Simulation summary

Li2ZrF6 [P-31m] by DFT-PBE -> atomic volume 11.6 A^3/atom [observed: volume = 11.12 Å³/atom (diffraction)]
CrV₅O₆ [R3̄m] by r2SCAN+U -> atomic volume 10.7 A^3/atom
MnPd₃ [P6₃/mmc] by DFT-r2SCAN -> atomic volume 14.9 A^3/atom [observed: MnPd3 (I4/mmm): volume = 14.83 Å³/atom (diffraction)]
CuAlF5 [P2/m] by DFT-r2SCAN -> atomic volume 11.6 A^3/atom
LiCoSi₂ [Fm3̄m] by DFT-r2SCAN -> atomic volume 10.8 A^3/atom
CsSnPO₄ [P3̄] by DFT-r2SCAN -> atomic volume 18.7 A^3/atom
BaGdMoO₄ [Cmcm] by DFT-r2SCAN -> atomic volume 14.5 A^3/atom
CsScF₄ [P4/mbm] by r2SCAN+rVV10 -> atomic volume 17.4 A^3/atom
TlNi₂Se₂ [I4/mmm] by DFT-r2SCAN -> atomic volume 20.2 A^3/atom [observed: volume = 20.04 Å³/atom (diffraction)]
Li10Ge5IrO18 [C2] by DFT-r2SCAN -> atomic volume 9.1 A^3/atom
Bi₂S₃ (bismuth trisulfide) [R3̄m] by r2SCAN+rVV10 -> atomic volume 26.2 A^3/atom [observed: Bi2S3 (Pnma): volume = 25.11 Å³/atom (diffraction)]
Cu₂ZnGa₂S₅ [C222₁], NM calculation by DFT-r2SCAN -> atomic volume 18.8 A^3/atom
zinc-blende beryllia by r2SCANh -> atomic volume 6.8 A^3/atom [observed: BeO (P63mc): volume = 6.90 Å³/atom (diffraction)]
MgMn₃Co₂Ni₂ [Pn3̄m] by DFT-r2SCAN -> atomic volume 12.1 A^3/atom
CrP₂ (chromium diphosphide) [Cmc2₁], NM calculation by DFT-PBE -> atomic volume 12.9 A^3/atom
LiF (lithium fluoride) [Cmc2₁] by DFT-HSE06 -> atomic volume 11.2 A^3/atom [observed: LiF (Fm-3m): volume = 8.17 Å³/atom (diffraction)]
PbSnF₆ [R3̄] by DFT-PBE -> atomic volume 14.6 A^3/atom
CsPbBiF6 [P3m1] by PBE0 -> atomic volume 19.5 A^3/atom
AgBiSnSe₃ [P3m1] by HSEsol -> atomic volume 24.9 A^3/atom
TlFeO₂ [R3̄c] by r2SCAN+rVV10 -> atomic volume 15.6 A^3/atom
SrBe2P2 [I4/mcm] by HSEsol -> atomic volume 19.1 A^3/atom
InSBr (indium thiobromide) [P2₁/c] by DFT-r2SCAN -> atomic volume 28.3 A^3/atom
UB₂O₆ (uranyl metaborate) [C2/c] by r2SCAN+rVV10 -> atomic volume 12.4 A^3/atom [observed: volume = 12.85 Å³/atom (diffraction)]
RbCrI3 [P-1] by r2SCAN+rVV10 -> atomic volume 37.6 A^3/atom [observed: RbCrI3 (C2): volume = 37.65 Å³/atom (diffraction)]
CeRe₄B₄ [P4₂/n] by DFT-r2SCAN -> atomic volume 13.0 A^3/atom
GdHg6In [P63/mmc] by DFT-r2SCAN -> atomic volume 25.1 A^3/atom
NbRhGe [Pnma] by DFT-PBE -> atomic volume 15.7 A^3/atom
SmNi₂Zn [R3̄m] by DFT-PBE -> atomic volume 15.9 A^3/atom
Na₂(BF₄)F [P2/c] by DFT-r2SCAN -> atomic volume 14.1 A^3/atom
L12 Cu₃Al by DFT-r2SCAN -> atomic volume 12.1 A^3/atom
La3Ni [Pnma] by DFT-PBE -> atomic volume 30.4 A^3/atom
FeGeAs₂ [I4̄2d] by DFT-r2SCAN -> atomic volume 22.1 A^3/atom